Simulation summary

1. Rh₅Ge₃ (Pbam): r2SCAN theoretical electronic band gap 0.00 eV; vs measured: band gap 0 eV (a metal, no gap)
2. ordered Ni₂Sn₀.₅Ge₀.₅O₄ (Immm): r2SCAN+U theoretical electronic band gap 3.36 eV
3. CuHgTeI (Pmma): an optimally tuned hybrid with spin-orbit coupling theoretical electronic band gap 2.18 eV
4. SrVS₃ (Cmc2₁): HSE06 theoretical electronic band gap 1.93 eV
5. orthorhombic barium metaniobate (C222₁): r2SCANh theoretical electronic band gap 4.33 eV; vs measured: band gap 3.77 eV (powder, diffuse reflectance)
6. NdYCl₃ (C2/m): DD-r2SCANH (remark: 4f levels left out) theoretical electronic band gap 1.36 eV
7. PbSb2O6-type manganese(II) antimonate: HSE06 theoretical electronic band gap 2.91 eV; vs measured: MnSb2O6 (P321): band gap 1.78 eV (nanostructure, photoacoustic spectroscopy)
8. KBa4Bi3O (I4/mcm): r2SCAN theoretical electronic band gap 1.07 eV
9. Ba₈Zr₃Sb₄O₂₄ (I4/mmm): HSE06 theoretical electronic band gap 5.23 eV
10. Sc₄CP₂ (Pbam): PBEsol theoretical electronic band gap 0.00 eV
11. Cu₂ZnGeTeS₃ (Cm): HSE06 theoretical electronic band gap 1.13 eV
12. B20 RuGe (P213): HSE06 theoretical electronic band gap 0.62 eV; vs measured: band gap 0.15 eV (B20 cubic, ceramic, electrical resistivity)
13. Mg₂ZnS₃ (Cmc2₁): HSE06 theoretical electronic band gap 4.16 eV
14. YMo₂Co₁₀ (Immm): r2SCAN theoretical electronic band gap 0.00 eV
15. chalcopyrite copper indium selenide (I4̄2d): HSE06 theoretical electronic band gap 0.75 eV; vs measured: band gap 1.0 eV
16. ZnSiAsP (I2₁2₁2₁), start: r²SCAN: GW (G₀W₀@r2SCAN) theoretical electronic band gap 1.96 eV
17. Ag₂GeS₃ (Cmc2₁): HSE06 theoretical electronic band gap 1.63 eV; vs measured: band gap 2.04 eV (powder, UV-vis diffuse reflectance)
18. Zn₂SnS₄ (I4̄): r2SCANh theoretical electronic band gap 2.61 eV
19. Bi₁₄WO₂₄ (P1): r2SCANh theoretical electronic band gap 3.86 eV
20. KLuO2 (R-3m): G0W0 with spin-orbit coupling theoretical electronic band gap 5.92 eV
21. Ag₂ZnSiO₄ (Pc): DD-r2SCANH with spin-orbit coupling theoretical electronic band gap 3.19 eV
22. rock-salt muriate of potash: HSE06 theoretical electronic band gap 6.60 eV; vs measured: band gap 8.7 eV
23. Ba₂SiTe₄ (P2₁/m): HSE06 theoretical electronic band gap 1.77 eV
24. Ca₃In₂O₆ (Pbam): HSE06 theoretical electronic band gap 3.38 eV